When Cu6SnWSe7S [R3m] is calculated with r²SCAN+SOC, the Cu6SnWSe8–Cu6SnWS8 mixing energy (F-43m endmembers as reference) is 5.880 meV atom⁻¹. When Cs4Sn3PbSb4 [P3m1] is calculated with DFT-PBEsol (remark: doubtful), the orientationally averaged electronic relative permittivity εr,∞ is 14.75 and the zero-frequency electronic refractive index (directional average) is 3.841. When ordered Rb0.5K0.5TlAu2Te2 [C2/m] is calculated with PET-MAD-S 1.6 (machine-learned potential), the volume is 31.4 A^3/atom. We ran EAM (force field) on Mg5Co [P4/mmm] (remark: doubtful: it relaxed to a cell whose proportions differ from the given one's by over 8%) and found that its volume is 20.7 A^3/atom. We ran HSE06+D3(BJ) on RaIn2Br6 [R3] and found that its compression modulus is 9 GPa. We ran hybrid DFT (HSE06) on CaMgSe2 [R3m] and found that its computed Eg^dir is 3.369 eV. When BaSnV2O8 [P-3m1] is calculated with DFT-PBEsol, the ΔHf is -2.46 eV/atom. When BeHgSn2As4 [I-42m] is calculated with DFT (r2SCAN), the volume is 25.0 A^3/atom. We ran DFT-PBEsol on KNaTeBrCl5 [P1] and found that its compression modulus is 11 GPa. When ordered Hg0.25Mg0.75S0.5Se0.5 [Pmm2] is calculated with PBE0, the computed Eg^dir is 2.949 eV. When TiCoSi [P6_3mc] is calculated with AM05, the volume is 12.8 A^3/atom. We ran PET-MAD-S 1.6 (machine-learned potential) on CaMgAu2 [P4/mmm] and found that its volume is 20.6 A^3/atom. When NiAg2Sn2 [P-6m2] is calculated with PET-OMat-S (machine-learned potential), the compression modulus is 84 GPa. We ran DFT (r2SCAN) on Ca2FeCo3Si2P2 [C2] (+2.4% biaxial strain in the (001) plane, other dimensions held) (remark: without LO-TO splitting) and found that its ω_max(Γ) is 395 cm⁻¹. Measurements on TiSe2 (1T, normal state (1x1x1), P-3m1) find a band gap of 0.07 eV (300 K, earlier equilibrium experiments). We ran B1WC on TiSe2 [P2_1/c] and found that its computed bandgap is 0.66 eV. When AuBrCl [P21/m] is calculated with HSE06+D3(BJ), the computed bandgap is 0.00 eV. When SnSi5C6 [P31m] is calculated with DFT-PBEsol, the zero-frequency electronic refractive index (directional average) is 2.772 and the optical birefringence (extraordinary minus ordinary) is 0.064. We ran DFT-PBEsol on GaAsTe2 [R-3m] and found that its ΔHf is -0.07 eV/atom. We ran hybrid DFT (HSE06) on BaPdZn2 [R-3m] (+3.6% biaxial strain in the (0001) plane) and found that its frequency of the lowest Γ-point optical mode (negative values denote imaginary frequencies) is 46.10 cm⁻¹. When CsKS [R-3m] is calculated with PET-OMAD-S (machine-learned potential), the volume is 37.9 A^3/atom. When SbInF6 [R-3] is calculated with DFT-PBEsol, the volume is 17.9 A^3/atom. We ran DFT (r2SCAN) on AgSr2Br5 [C2/c] and found that its mass density is 4.708 g/cm³, its mean nearest-neighbour (NN) spacing is 2.936 Å, its a is 16.77 Å, its b-axis lattice constant is 7.226 Å, its unit-cell parameter c is 7.997 Å and its lattice parameter β (conventional cell) is 96.25 degrees. We ran hybrid DFT (HSE06) on L12 Ni3Ge (+0.8% uniaxial strain along [111]) and found that its computed bandgap is 0.00 eV. We ran HSEsol on Fe2AsPTe2 [P-1] and found that its compression modulus is 139 GPa. When ordered Cu2ZnSi0.5Ge0.5Se2.5S1.5 [P1] is calculated with hybrid DFT (HSE06), the mean separation ⟨d⟩ between germanium and its 4 closest neighbors is 2.338 Å. We ran N12 on ordered InP0.8Sb0.2 [Cm] (remark: doubtful: the gap is so narrow that the bands may be inverted) and found that its directional harmonic mean hole mass ⟨1/mh*⟩⁻¹ is 0.079 mₑ. When La2LuNi2 [Cmmm] is calculated with DFT-PBEsol, the compression modulus is 59 GPa. When ordered Ga0.75Al0.25Sb [Amm2] is calculated with DFT-PBEsol (remark: without LO-TO splitting), the ω_max(Γ) is 320 cm⁻¹. When Hf2Ti2CN3 [P4mm] is calculated with hybrid DFT (HSE06), the density of states within about 0.2 eV of the Fermi energy is 0.247 states/eV per atom. We ran hybrid DFT (HSE06) on ordered Mg0.5Cd0.5O [R3m] (+3.6% biaxial strain in the (0001) plane) and found that its computed bandgap is 2.17 eV. We ran hybrid DFT (HSE06) on B2 RhAl (-3% biaxial strain in the (110) plane, other dimensions held) and found that its computed bandgap is 0.00 eV. When Sr2Ag [Pnnm] (at 4 GPa) is calculated with AM05 (remark: without LO-TO splitting), the ω_max(Γ) is 169 cm⁻¹.